First-principles data

PBE+U gives quartz-type GeO<sub>2</sub> an average volume per atom of 14 Å³/atom. Measurements on GeO2 (P3121) find a volume of 13.53 Å³/atom (diffraction).

DFT (PBEsol) predicts that Ni3Al4 [C2/m] has an average volume per atom of 12 Å³/atom.

r2SCAN meta-GGA predicts that Ge1 Lu1 Nb1 O8 Si1 [#119] has an average volume per atom of 11 Å³/atom.

DFT (PBEsol) gives Cr3 Si1 [#225] an average volume per atom of 11 Å³/atom. Measurements on Cr3 Si1 (Pm-3n) find a volume of 11.81 Å³/atom (diffraction).